Formula & Symmetry & System & Theory & Remark & Result & experimental value \\
\hline
SrCaTi$_2$O$_6$ & Cmcm, orthorhombic & - & r2SCAN & - & volumetric mass density 4.59 g/cm³; decomposition energy (negative if stable) 15 meV/atom; cohesive energy E$_c$ 6.46 eV per atom & - \\
IrAl$_{31}$Sb$_8$As$_{24}$ & R3m, rhombohedral & - & r²SCAN+rVV10 & - & magnetic moment per atom 0.0 Bohr magnetons per atom & - \\
BaSrHfSnO$_6$ & F$\bar{4}$3m, cubic & - & r2SCAN & - & magnetic moment per atom 0.0 Bohr magnetons per atom & - \\
pyrite PtN$_2$ & - & substitutional vanadium on the Pt site & the study of a defect (r²SCAN, against HSE06's band edges) & - & defect formation energy at mid-gap under the most favorable growth conditions 0.86 eV & - \\
Sr$_2$GaN & Pnma, orthorhombic & - & HSE06 & - & volume 25 Å³/atom & - \\
Bi23ScGe2O40 & P1 & - & r²SCANh & - & calculated electronic band gap E$_g$ with SOC included 3.36 eV; volumetric mass density 8.91 g/cm³; decomposition energy (negative if stable) 16 meV/atom & - \\
EuY$_2$O$_4$ & Fd$\bar{3}$m, cubic & - & r²SCAN+rVV10 & - & bulk modulus B 122 GPa & - \\
Ta$_2$Se$_2$S (10$\bar{1}$) & P2$_1$/m, monoclinic & - & r2SCAN & - & surface energy σ 0.2 J/m2 & - \\
Ba$_2$Sc$_2$O$_5$ & Pbam, orthorhombic & O self-interstitial (O$_\text{i}$) & r2SCAN & - & partial atomic volume of a single added O atom 7.2 Å^3; total magnetic moment of the cell with one extra O atom relative to the pristine cell 2 Bohr magnetons & - \\
β-SrAl$_2$O$_4$ & P6$_3$, hexagonal & - & HSE06 & - & calculated energy band gap 5.8 eV & SrAl2O4 (P21): optical gap 6.5 eV (onset of fundamental absorption in VUV spectra) \\
CaLaNiFeO6 & Pc & - & r2SCAN & - & volume 11 Å³/atom & - \\
Hf$_{15}$Ti$_{16}$CoAl$_{16}$ & P$\bar{3}$m1, trigonal & - & r2SCAN & - & calculated energy band gap 0.0 eV & - \\
Ba2Pd2Ge & Fdd2 & neutral Ba vacancy & r2SCAN & - & vacancy-induced change in total magnetic moment 0.00 Bohr magnetons & - \\
NaCa$_{23}$Sn$_4$O$_{32}$ & Cmmm, orthorhombic & - & r²SCANh & the magnetic order is undecided & max. atomic moment 0.16 Bohr magnetons; J$_s$ 0.01 T & - \\
gamma-InSe & R3m & (01-18) surface & r²SCAN+rVV10 & may be polar & surface energy σ 0.5 J/m2 & - \\
PbZr$_4$S$_8$ & R$\bar{3}$m, rhombohedral & - & r²SCAN+rVV10 & - & elastic shear modulus 30 GPa; modulus of elasticity in tension 73 GPa & - \\
hexagonal Ru$_{3}$TbB$_{2}$ & P6/mmm, No. 191 & - & r2SCAN & 4f moments left out & magnetic moment per atom 0.0 Bohr magnetons per atom & - \\
Bi$_{25}$GaO$_{39}$ & P1, triclinic & - & r2SCAN & - & volume 17 Å³/atom & - \\
HfPd$_4$Au$_4$ (100) & I4/mmm, tetragonal & - & RPBE & - & vacuum work function 4.5 eV & - \\
In2Bi & P63/mmc & - & RPBE & on (11−20) & C$_{dl}$ (RPBE) 17.5 μF/cm²; DFT-RPBE potential of zero charge (pzc) -0.93 V & - \\
Na2ZnSiSe4 & I-4 & (100) surface & r2SCAN & - & r2SCAN molecular adsorption energy of H$_2$ -0.09 eV & - \\
PdPt$_2$Te$_6$ & P$\bar{3}$1m, trigonal & - & r²SCAN+rVV10 & - & magnetic moment per atom 0.0 Bohr magnetons per atom & - \\
Cs$_2$Te$_3$ & Cmc2$_1$, orthorhombic & - & r²SCAN+rVV10 & - & E$_{form}$ -0.9 eV per atom & - \\
Ti$_2$WO$_6$ & P$\bar{3}$1m, trigonal & - & r2SCAN & - & elastic shear modulus 125 GPa; modulus of elasticity in tension 323 GPa & - \\